Calculations on triclinic SrAsP2 (space group P-1, no. 2) with r2SCAN yield an electron effective mass m* of 0.36 m_0.
With SCAN, we obtain for tetragonal YPt2P2 (yttrium platinum phosphide) (space group P4/nmm, no. 129) (remark: doubtful: it includes the strain energy of another functional's geometry) a formation energy from the elements of -1.1 eV/atom.
With GFN1-xTB (tight binding), we obtain for tetragonal RhPt8 intermetallic (space group I4/mmm, no. 139) a mean atomic volume of 17 Å³ per atom.
With HSE06, we obtain for rhombohedral CsLiInBi intermetallic (space group R3m, no. 160) a computed VBM–CBM gap of 0.6 eV.
Measurements on KNbO3 (P4mm) at ambient pressure find a volume of 12.98 Å³/atom (diffraction). With WC, we obtain for KNbO3 (space group Pm-3m) (at 4 GPa) a mean atomic volume of 12 Å³ per atom.
Calculations on Zn2SnTe3 (space group P-3m1) with MVS yield a computed VBM–CBM gap of 0.0 eV.
With r2SCAN, we obtain for tetragonal Sc4IrCu3 intermetallic (space group I4/mmm, no. 139) (I4/mmm order with 42% unlike pairs) a formation energy from the elements of -0.5 eV/atom.
Experiment gives As2S3 (amorphous) a bulk modulus of 13 GPa (adiabatic). With PBEsol, we obtain for monoclinic As2S3 (space group P21/m, no. 11) a K0 of 25 GPa.
With r2SCAN, we obtain for Au5SnSb (space group P4/mmm) a crystallographic density Dx of 14.07 g/cm3, a mean nearest-neighbour distance of 2.893 Å, an a-axis lattice constant of 4.171 Å, a lattice constant c of 8.313 Å and a mean distance between the Au site and its first-shell neighbors of 2.970 Å.
Calculations on monoclinic CsVAs2O7 (space group C2, no. 5) with WC yield a net spin moment of 0.2 μB/atom.
As measured, TaIr3 (Pm-3m) has a volume of 14.70 Å³/atom (diffraction). With r2SCAN, we obtain for Cu3Au-type TaIr3 a mean atomic volume of 15 Å³ per atom.
Calculations on triclinic MgCdCoAs2O8 (space group P1, no. 1) (-0.8% biaxial strain in the (001) plane) with PBEsol (remark: doubtful) yield a hole conductivity effective mass (directional harmonic mean) of 4.899 m_0.